Computed values

B3PW91 predicts that CdHgSe2 (space group P3m1) has a calculated band gap of 0.00 eV. TPSS predicts that NbNiO2S2 (space group Pm, #6) (P = 8 GPa) has a density of states within about 0.2 eV of the Fermi level of 0.540 states/eV per atom. DFT-r2SCAN gives ScGe2SbTe5 (space group P3m1, #156) (P = 2 GPa) a calculated smallest direct gap of 0.210 eV. DFT-r2SCAN predicts that CdTe (space group P63/mmc) has a volume of 28.5 Å³/atom. In experiments on CdTe (F-43m), the volume is 34.01 Å³/atom (diffraction). HSEsol gives Li2HfWO6 (space group R3) (on the lattice of Li2TiWO6) a calculated smallest direct gap of 4.585 eV. LAK gives NbMoS4 (space group Cmmm, #65) a calculated band gap of 0.00 eV. DFT-PBEsol gives ordered Hf0.4Zr0.6O2 (space group R-3m, #166) ((0001) in-plane biaxial strain of +3%) a hole mass (harmonic mean over directions) of 0.711 m_e, an energy relative to the unstrained cell of 17.15 meV/atom and a mean in-plane stress, positive in tension of 8.502 GPa. SevenNet-l3i5 (machine-learned potential) gives ordered Mg0.5Zn0.5O (space group Fd-3m, #227) an energy relative to the R-3m order of 0.129 meV/atom. DFT-PBE gives TiAl2CaO6 (space group R32, #155) a formation energy of -2.87 eV/atom. optB88-vdW gives P4Te3 (space group R-3m, #166) (remark: doubtful) a density of states within about 0.2 eV of the Fermi level of 0.115 states/eV per atom. PET-MAD-S 1.6 (machine-learned potential) gives AgInTe2 (space group P-4m2) a volume of 34.0 Å³/atom. As measured, AgInTe2 (I-42d) has a volume of 33.02 Å³/atom (diffraction). DFT-PBE gives NaCsSe (space group P4/nmm, #129) (remark: without LO-TO splitting) a highest zone-center phonon frequency of 180 cm-1. rev-vdW-DF2 predicts that Mo3Nb3Ti2 (space group Pmm2, #25) ((010) in-plane biaxial strain of -1.2%) has a density of states within about 0.2 eV of the Fermi level of 1.167 states/eV per atom. DFT-PBE predicts that a nanosheet of VBiBr6 (uniaxial strain εxx = +2%, x ∥ shortest lattice vector) has an ionization energy of 5.81 eV. DFT-PBE predicts that a sheet of P (-1.6% biaxial strain in its plane) (remark: without LO-TO splitting) has a highest zone-center phonon frequency of 473 cm-1. PBE+D3(BJ) gives AlB3N4 (space group Pmm2) a mean electron effective mass of 0.85 m_e. DFT-PBEsol gives Ni6CoMn (space group R-3m, #166) a net magnetic moment of 1.01 μB/atom. DFT-PBE predicts that TiSi (space group Cmmm, #65) has a density of states within about 0.2 eV of the Fermi level of 0.564 states/eV per atom. PBE+D3 gives SnCa4As (space group I4mm, #107) a density of states within about 0.2 eV of the Fermi level of 0.923 states/eV per atom. DFT-PBEsol predicts that Li2TaSbO6 (space group R3) has a lowest optical phonon at the zone centre (negative if imaginary) of 168.7 cm⁻¹, a mean electronic relative permittivity of 4.634, a long-wavelength refractive index (mean over directions) of 2.153 and a birefringence (extraordinary less ordinary index) of 0.051. WC gives ZnHgMgS3 (space group P3m1, #156) (remark: doubtful: it includes the strain energy of another functional's geometry) a formation energy of -0.65 eV/atom. DFT-PBEsol gives Ru3NbO8 (space group R-3, #148) (under uniaxial strain of -3.6% in the [1-100] direction) a calculated band gap of 0.00 eV. DFT-PBEsol predicts that InGaN2 (space group P4/mmm) has a bulk modulus of 193 GPa. RPBE predicts that CaRbI3 (space group Pnma, #62) (remark: doubtful: it includes the strain energy of another functional's geometry) has a formation energy of -1.56 eV/atom. DFT-PBEsol predicts that ordered Sn0.125Si0.375Ge0.5 (space group Cm, #8) ((100) in-plane biaxial strain of +0.75%) has a volume of 23.2 Å³/atom. PBE+D3(BJ) predicts that ordered InSe0.75S0.25 (space group P3m1, #156) (P3m1 ordered phase, 0% dissimilar pairs) has a formation energy of -0.51 eV/atom. PBE+D3(BJ) predicts that InBi3S3Se3 (space group R3m, #160) (+2% (001) biaxial strain, out-of-plane dimension fixed) has a hole mass (harmonic mean over directions) of 0.819 m_e, an energy relative to the unstrained cell of 7.086 meV/atom and a mean in-plane stress, positive in tension of 2.147 GPa. DFT-PBEsol gives Ta (space group Im-3m, #229) a volume of 17.7 Å³/atom. As measured, it has a volume of 18.06 Å³/atom (diffraction). DFT-PBEsol predicts that CdSi2 (space group R-3m, #166) has a density of states within about 0.2 eV of the Fermi level of 0.275 states/eV per atom and a mean Fermi velocity of 11.46 10⁵ m/s. DFT (LDA) predicts that NbSnPb2O6 (space group P4/mmm, #123) (P = 15 GPa) has a density of states within about 0.2 eV of the Fermi level of 0.384 states/eV per atom. r2SCANh predicts that TlMnF3 (space group Pm-3m) (+2.25% uniaxial strain along [001], other dimensions held) has a calculated band gap of 3.90 eV. DFT-r2SCAN gives VMoO5 (space group I4mm) a lattice constant a of 5.073 Å, a lattice constant c of 8.900 Å, a density of 3.290 g/cm³ and a mean distance to the nearest neighbour of 1.809 Å.